{"compound": "monoclinic K₅PoO₆", "space_group": "C2/m", "method": "DFT (r2SCAN)", "mean atomic volume [Å³ per atom]": 18.1}
{"compound": "monoclinic Rb₂MgThSe₄", "space_group": "P2/m", "method": "r2SCAN+rVV10", "calculated energy band gap [eV]": 2.24}
{"compound": "orthorhombic Pd₅Pt₂Zn", "space_group": "Pbam", "method": "DFT (r2SCAN)", "avg. Bader charge (Pd) [e]": 0.00, "avg. Bader charge (Pt) [e]": -0.32, "avg. Bader charge (Zn) [e]": 0.67}
{"compound": "Hf₃InC₂ MAX phase", "method": "DFT (r2SCAN)", "lightness (L*)": 75, "CIE 1976 a* coordinate": -3, "CIE 1976 b* coordinate": 2, "CIE 1976 a,b chroma": 3}
{"compound": "tetragonal C₂₄H₂₀N₄", "space_group": "I-42m", "method": "r2SCAN+rVV10", "mean atomic volume [Å³ per atom]": 9.1, "measured": "volume 9.42 Å³/atom (120 K, diffraction)"}
{"compound": "trigonal Cs₃AcNp₂O₉", "space_group": "P-3m1", "method": "r2SCAN+U", "mean atomic volume [Å³ per atom]": 18.0}
{"compound": "monoclinic KNp₄O₁₂", "space_group": "C2/m", "method": "r2SCAN+U", "distance to the convex hull [meV per atom]": 26, "density ρ [g/cc]": 6.60}
{"compound": "orthorhombic ordered Ba₀.₅Ca₀.₅Pd₅", "space_group": "Pmmm", "method": "DFT (r2SCAN)", "product of resistivity and electron mean free path along the least favourable axis [×10⁻¹⁶ Ω m²]": 15.4}
{"compound": "monoclinic ordered BaAu₃In₀.₅Al₀.₅", "space_group": "C2/m", "method": "DFT (r2SCAN)", "unscreened Drude plasma frequency ħω_p [eV]": 3.59, "lowest bare plasma energy over all polarisations [eV]": 3.09, "lowest-energy plasmon [eV]": 7.65, "localised surface plasmon Q factor (−ε1/ε2) for 633 nm light": 0.52, "absorptance averaged over the solar spectrum in the opaque limit [%]": 37, "luminous transmittance of a 10 nm thick film [%]": 32}
{"compound": "hexagonal Sc₅MgAl₃", "space_group": "P6₃/mcm", "method": "DFT (r2SCAN)", "mean atomic volume [Å³ per atom]": 21.0}
{"compound": "monoclinic Tl₂YUSe₄", "space_group": "P2/m", "method": "r2SCAN+rVV10", "electron DOS effective mass [mₑ]": 2.1, "NC (300 K) [cm⁻³]": 7.7e+19, "energy difference from the first conduction band to the next with the same spin [eV]": 0.05, "hole mass [mₑ]": 0.88, "effective hole mass for density of states calculations [mₑ]": 3.6, "Nv at 300 K [cm⁻³]": 1.7e+20}
{"compound": "tetragonal LaY₂Mg₅", "space_group": "I4/mmm", "method": "DFT (r2SCAN)", "remark": "metallic, and in good metals electrons carry most of the heat", "Pugh ratio (K/G)": 1.55, "vl [km s⁻¹]": 4.72, "transverse sound velocity [km s⁻¹]": 2.78, "average elastic wave velocity vm [km s⁻¹]": 3.08, "TD [K]": 305, "κ_min [W/(m·K)]": 0.63}
{"compound": "orthorhombic SrFePu₂N₄", "space_group": "Cmcm", "method": "DFT (r2SCAN)", "density of states at the Fermi energy including spin-orbit interaction [per eV per atom]": 0.40}
{"compound": "monoclinic Cs₃LaPm₂Te₆", "space_group": "C2/m", "method": "r2SCAN+rVV10 shifted to the HSE06 gap", "n(0)": 2.45, "electronic part of the relative permittivity (εel)": 6.01, "n(589 nm)": 2.76, "long-wavelength Δn": 0.123, "Δn(589 nm)": 0.230, "lowest photon energy with direct absorption coefficient α_dir ≥ 1 μm⁻¹ [eV]": 2.64}
{"compound": "C19H13IN2O2", "space_group": "P21", "method": "r2SCAN+rVV10", "iodine electric field gradient (Vzz) [×10²¹ V/m²]": 114, "ηQ(I)": 0.15, "magnitude of e²qQ/h at the I site [MHz]": 1905, "highest nuclear quadrupole resonance frequency of iodine [MHz]": 569}
{"compound": "monoclinic CaLaMnMoO₆", "space_group": "Pc", "method": "r2SCAN+U", "distance to the convex hull [meV per atom]": 13, "density ρ [g/cc]": 5.61}